First-principles data

BiInAsP [R3m, rhombohedral], 1 + 1 superlattice / hybrid DFT (HSE06) (remark: doubtful: it includes the strain energy of another functional's geometry) / heat of formation 0.10 eV per atom
CaFeRuNi3 [P6/mmm, hexagonal], 1 + 1 superlattice / DFT (PBEsol) / atomic volume 14.0 Å³/atom
Ba2La2Cu2Se3S3 [Pm, monoclinic], 1 + 1 superlattice / DFT (r2SCAN) / harmonic average of the effective mass of holes over crystal directions 1.498 m_e
Ac2H2ClFI2 [R3m], 1 + 1 superlattice / LMBJ / harmonic average of the effective mass of holes over crystal directions 1.786 m_e
Ni3Pd3Cd2 [P-3m1, trigonal], 2 + 2 superlattice / MACE-MPA-0 (machine-learned potential) / Voigt–Reuss–Hill shear modulus 39.63 GPa / Hill-averaged Young's modulus 106.6 GPa / Poisson's ratio (Hill) 0.345 / v_L (polycrystal) 4.108 km/s / polycrystalline shear wave velocity 1.996 km/s / Debye temperature derived from elastic moduli 270.6 K
YLu [P-6m2], 3 + 3 superlattice / DFT (PBEsol) / near-Fermi-level density of states (DOS, window half-width ≈ 0.4 eV) 1.553 states/eV per atom
LaZrCo2SiGe [P2/c], 2 + 2 superlattice / DFT (r2SCAN) / atomic volume 17.9 Å³/atom
D022 VNi3 / PBEsol+DMFT / maximum dynamically screened moment of a d shell in the paramagnetic state 0.248 Bohr magnetons / largest instantaneous d-electron local moment 1.907 Bohr magnetons / mass enhancement m*/m 1.415
CuAl2-type Ta2Ni [I4/mcm, tetragonal] / DFT (r2SCAN) / atomic volume 15.5 Å³/atom; vs observed: volume = 15.69 Å³/atom (diffraction)
MoWIrPt5 [Amm2, orthorhombic], 1 + 1 superlattice / DFT (PBEsol) / atomic volume 14.9 Å³/atom
UCo2Ni2Sn [Imm2, orthorhombic], 1 + 1 superlattice / DFT (PBEsol) / theoretical E_g 0.00 eV
K6OSeS [P3m1, trigonal], 1 + 1 superlattice / hybrid DFT (HSE06) / harmonic average of the effective mass of holes over crystal directions 1.283 m_e / median of the optical transition energies 7.045 eV